compound & space group & system & measured & functional & remark & cell volume per atom [Å³/atom] \\
\hline
Mg4CdZnS6 & P2/m & P = 8 GPa & - & r²SCAN+D4 & - & 16.3 \\
Ge6Si3C & R3m & (0001) biaxial strain, ε = +1.2% & - & PET-MAD-S 1.6 (machine-learned potential) & - & 20.2 \\
Mn2Ga3 & P-3m1 & spin-unpolarized & - & PBEsol & - & 14.2 \\
TaF5 & P4/n & - & TaF5 (C2/m): volume = 14.23 Å³/atom (diffraction) & rev-vdW-DF2 & - & 13.8 \\
NiZnAs & F-43m & - & - & PBEsol & - & 14.6 \\
Pb2Sn2MgCdS6 & C2 & - & - & PET-OMAD-S (machine-learned potential) & - & 22.7 \\
CsZn4P3 & R-3m & - & CsZn4P3 (P4/mmm): volume = 21.56 Å³/atom (200 K, diffraction) & r²SCAN & - & 21.4 \\
ErTi2Ga4 & I4/mmm & (001) biaxial strain, ε = +0.5% & unstrained ErTi2Ga4 (I4/mmm): volume = 17.57 Å³/atom (diffraction) & SevenNet-0 (machine-learned potential) & - & 17.7 \\
antiperovskite Ca3SnO & - & (110) biaxial strain, ε = -0.75% & unstrained Ca3SnO (Pm-3m): volume = 22.59 Å³/atom (diffraction) & SevenNet-l3i5 (machine-learned potential) & - & 22.6 \\
Ir2Sn2SeS & Pc & (010) biaxial strain, ε = +2.4% & - & PBEsol & - & 20.0 \\
ordered CoGa0.8Al0.2 & P4/mmm & under uniaxial strain of +0.75% in the [110] direction & - & r²SCAN & - & 11.5 \\
LuPt2Al2 & P4/nmm & under uniaxial strain of +1% in the [110] direction & - & SG4 & - & 17.6 \\
NaLiV2S4 & P-3m1 & - & - & rVV10 & - & 15.8 \\
TaVB4 & Pmma & - & - & PBEsol & - & 8.4 \\
Ni3Ag3Sn2 & P4mm & - & - & r²SCAN & - & 15.6 \\
Lu2ScInN & P4/mmm & - & - & r²SCAN & - & 19.5 \\
NiRuF6 & P312 & - & - & r²SCAN & - & 11.6 \\
Hf2MnCo3 & R-3m & (0001) biaxial strain, ε = -1% & - & r²SCAN & doubtful & 13.9 \\
Sr2CuP2O8 & C2/m & - & - & optB88-vdW & doubtful & 14.4 \\
Hf3InO & Cmcm & (001) biaxial strain, ε = -1.5% & - & PBEsol & - & 17.0 \\
K2SrCd2Te4 & C2/m & -1.6% biaxial strain in the (010) plane & - & PET-OMat-S (machine-learned potential) & - & 36.8 \\
TiZr2S5Se & Cm & - & - & r²SCAN+rVV10 & - & 22.2 \\
BaYLiSSe2 & Cmcm & - & - & SevenNet-l3i5+D3(BJ) (machine-learned potential) & - & 24.8 \\
YbAu3B2 & P6/mmm & - & - & r²SCAN & - & 15.3 \\
RuIr8 & I4/mmm & +3% uniaxial strain along [100] & - & GFN1-xTB (tight binding) & - & 15.3 \\
C8H6Br2N2 & Pca21 & - & - & rVV10 & - & 11.7 \\
NbWSe4 & Cm & - & - & r²SCAN+rVV10 & - & 21.3 \\
Ti5Mg2 & C2/m & under uniaxial strain of +1.5% in the [010] direction & - & MACE-MPA-0 (machine-learned potential) & - & 18.3 \\
Pd4Mg3Al & Im-3m & - & - & PBEsol & - & 15.0 \\
LiLuNiGe & F-43m & - & - & LAK & - & 15.2 \\
Pb5S2SeTe2 & I4mm & (110) biaxial strain, ε = +2.4% & - & LAK & - & 34.9 \\
Ge4Zn2O4Br3Cl & P1 & at 2 GPa & - & BEEF-vdW & - & 18.9 \\